With DFT (PBEsol), we obtain for NiAs2O6 (P-31m, trigonal) a modulus of rigidity (Hill average) of 90.60 GPa, a polycrystalline Young's modulus (Hill) of 231.1 GPa, an elastic modulus C11 of 380.1 GPa, an elastic modulus C12 of 159.8 GPa, an elastic modulus C13 of 80.88 GPa and an elastic modulus C33 of 224.7 GPa.
In the lab, GeO2 (P42/mnm) at ambient pressure shows a C11 of 337.2 GPa (single crystal, ultrasonics), a C12 of 188.2 GPa (single crystal, ultrasonics) and a C13 of 187.4 GPa (single crystal, ultrasonics). In the lab, GeO2 (tetragonal, P42/mnm) at ambient pressure shows a shear modulus of 150 GPa (isotropic average) and a Young's modulus of 378 GPa (isotropic average). Calculations on rutile GeO2 (under 5 GPa) with DFT (PBEsol) yield a modulus of rigidity (Hill average) of 137.6 GPa, a polycrystalline Young's modulus (Hill) of 350.2 GPa, an elastic modulus C11 of 323.2 GPa, an elastic modulus C12 of 208.3 GPa and an elastic modulus C13 of 185.1 GPa.
With PBE+D3(BJ), we obtain for CdGeAs4P2 (P-6m2, hexagonal) (under 3 GPa) a mean atomic volume of 18.1 Å³ per atom.
With DFT-LDA, we obtain for a nanosheet of TiSnS2Se2 (at the lattice parameters of HfSnS2Se2) a work function φ of 6.29 eV.
With PBE+U, we obtain for NiCrF5 (nickel chromium fluoride) (C2/c, monoclinic) a maximum local spin moment of 2.920 μB.
With r2SCAN meta-GGA, we obtain for stannite Cu2HgGeS4 (I-42m, tetragonal) (+2.25% equibiaxial strain in (001)) an energy relative to the unstrained structure of 5.017 meV per atom and an average of the two in-plane principal stresses (tension taken as positive) of 1.774 GPa.
With DFT (PBE), we obtain for the Ni-Cu-Sn compound NiCu4Sn (P63mc, hexagonal) an a of 4.931 Å and a c lattice constant of 7.736 Å.
Calculations on Nb2Si3C5 (R3m) (+2% uniaxial strain along [0001]) with DFT (PBEsol) yield a mean atomic volume of 11.9 Å³ per atom.
With GFN1-xTB (tight binding), we obtain for Si5Ge7 (P3, trigonal) a mean atomic volume of 23.3 Å³ per atom.
Calculations on YTaS2 (yttrium tantalum sulfide) (R-3m, rhombohedral) with PW91 yield a mean density of states in a window of roughly ±0.2 eV centred on E_F of 0.854 states/eV per atom and a mean Fermi speed of 3.889 10⁵ m/s.
Calculations on Ni2AuAg (C2/m) (spins ferromagnetic) with DFT (PBEsol) yield a mean atomic volume of 13.8 Å³ per atom.
With DFT-LDA, we obtain for Ba2MgCl4I2 (I4/mmm, tetragonal) a computed lowest direct band-gap energy E_dir of 3.371 eV.
With DFT (PBE), we obtain for SrPbSn2O6 (strontium lead tin oxide) (Amm2, orthorhombic) (under uniaxial strain of -1.5% in the [010] direction) a longest Sn–X distance (X = first-shell neighbor) of 2.116 Å and a mean lateral strain ε_lat of 0.365 %.
With DFT (PBEsol), we obtain for ScGaAl6N8 (Pm) a computed lowest direct band-gap energy E_dir of 3.629 eV.
Calculations on InGaNSb (R3m, rhombohedral) with DFT (PBEsol) yield a mean atomic volume of 21.3 Å³ per atom.
With TPSS, we obtain for Sr3Zr3Sn2C2 (P-4m2) a computed VBM–CBM gap of 0.00 eV.
With WC, we obtain for Zr3TiN4 (zirconium titanium nitride) (Imma, orthorhombic) (remark: doubtful: it includes the strain energy of another functional's geometry) an energy relative to the P4/mmm ordering of -0.102 meV per atom.
Calculations on Mg2SSe (P3m1, trigonal) with GW (G₀W₀@PBE) yield a computed VBM–CBM gap of 4.47 eV.
With rSCAN, we obtain for HfSnO4 (hafnium tin oxide) (Cmmm, orthorhombic) a reciprocal of the direction-averaged inverse hole effective mass of 1.694 m0.
With MACE-MPA-0 (machine-learned potential), we obtain for TaNbSe5 (P2/m) a formation enthalpy of -0.42 eV per atom.
Calculations on LaScBi2O6 (lanthanum scandium bismuth oxide) (R3, rhombohedral) with DFT (PBE) yield an effective mass of electrons of 0.96 m0.
Calculations on TaNb4P5 (tantalum niobium phosphide) (P-6m2, hexagonal) with PET-OMAD-S (machine-learned potential) (remark: without LO-TO splitting) yield a highest Γ-point phonon frequency of 392 1/cm.
Calculations on ZnGeO2 (P4mm, tetragonal) with DFT-LDA (remark: doubtful: the cell is unstable against strain in DFT) yield an elastic modulus C11 of 67.76 GPa, an elastic modulus C12 of 103.4 GPa, an elastic modulus C13 of 14.72 GPa, an elastic modulus C33 of 23.61 GPa and an elastic modulus C44 of -11.41 GPa.
Calculations on a nanosheet of Bi2S3 (bismuth sulfide) with DFT (PBE) yield a conduction band minimum below the vacuum level of 5.35 eV.